Simulation summary

Compound, Symmetry, Functional, Volume [Å³ per atom], experiment
Ba2Sr3Ca5, C2/c, r²SCAN, 52.2, -
intermetallic CaGaAl, #186, r²SCAN, 21.6, -
strontium zinc gallium germanide (Sr2Zn3Ga4Ge), #115, r²SCAN, 20.4, -
D024 ZrPd3, P63/mmc, r²SCAN, 16.0, volume = 15.74 Å³/atom (diffraction)